DFT results

compound; space group; case; theory; remark; result; experiment
ordered In₀.₇₅Ga₀.₂₅P; P4̄m2, tetragonal; +1.6% (001) biaxial strain, out-of-plane dimension fixed; HSE06@PBE; -; calculated direct band gap 1.079 eV; In0.75Ga0.25P (P63mc): band gap 1.6 eV (nanostructure, 10 K, photoluminescence assigned to band-to-band emission)
ZrSiS₄; Cmmm, orthorhombic; -; SevenNet-l3i5 (machine-learned potential); -; min. optical phonon freq. at Γ (imag. as negative) -94.41 cm⁻¹; -
Ga₃PAs₂; P3m1, trigonal; -; DFT (PBE); -; "elastic constant C13 29.07 GPa; elastic constant C33 140.7 GPa; elastic constant C44 39.09 GPa; Poisson's ratio (Hill) 0.227; empirical-model Hv 6.643 GPa; aggregate compressional wave velocity VP 5.125 km/s"; -
LiPd₂Sn; Fm3̄m, cubic; -; DFT (PBEsol); -; ΔEf -0.66 eV atom⁻¹; -
magnesium phosphide (Mg₃P₂); P3̄m1, trigonal; -; DFT (r2SCAN); -; "lattice constant a 4.136 angstrom; cell length c 6.529 angstrom; density 2.316 g/cc; average nearest-neighbour interatomic distance 2.578 angstrom"; Mg3P2 (Ia-3): density 2.055 g/cm³
WAlN2; Pmm2; -; WC; -; calculated energy band gap 0.00 eV; -
zinc-blende CdTe; F-43m; +0.75% biaxial strain in the (001) plane; Stillinger-Weber (force field); without LO-TO splitting; highest Γ-point phonon frequency 169 cm⁻¹; unstrained CdTe (F-43m): highest zone-centre phonon 141 cm⁻¹ (Raman scattering)
SnCdSSe; R3m; -; DFT (PBE); -; volume per atom 24.5 Å³/atom; -
Co₂Ni₂SiGe₃; Pm, monoclinic; -2% [010] uniaxial strain; DFT (PBEsol); -; "density of states N(E) averaged over approximately EF ± 0.2 eV 0.392 states/eV per atom; strain energy per atom 0.746 meV atom⁻¹; σ_uniaxial (tensile > 0) -1.052 GPa"; -
WMoSe₂Te₂; P6̄m2, hexagonal; (0001) in-plane biaxial strain of +2.4%; rev-vdW-DF2; -; mean in-plane stress σ∥ (positive = tensile) 4.025 GPa; -
CuSnAl₂S₅; P3m1, trigonal; -; DFT-LDA; -; volume per atom 17.6 Å³/atom; -
ZrRu₂Nb₂N₅; Imm2, orthorhombic; external pressure of 5 GPa; DFT (PBE); -; "lattice constant a 3.245 angstrom; lattice parameter b 4.355 angstrom; cell length c 14.79 angstrom; density 8.725 g/cc; average nearest-neighbour interatomic distance 2.149 angstrom; shortest bond length from N to its first coordination sphere 2.115 angstrom"; -
zinc germanium nitride (ZnGeN₂); P6̄m2, hexagonal; constrained to the ZnSiN₂ lattice; PBE+D3(BJ); -; density of states N(E) averaged over approximately EF ± 0.2 eV 0.376 states/eV per atom; -
GaAlPSb; Pmm2, orthorhombic; -; DFT (PBEsol); -; volume per atom 24.3 Å³/atom; -
titanium dioxide (TiO₂); P6₂22, hexagonal; external pressure of 6 GPa; HSEsol; -; calculated direct band gap 5.327 eV; TiO2 (anatase, I41/amd) at ambient pressure: smallest direct gap 3.98 eV (experiment quoted from earlier work)
TiV₃O₈; C2/m, monoclinic; shear strain of +1.5% between the [100] and [010] directions; MS2; -; net magnetic moment μ 0.25 Bohr magnetons per atom; -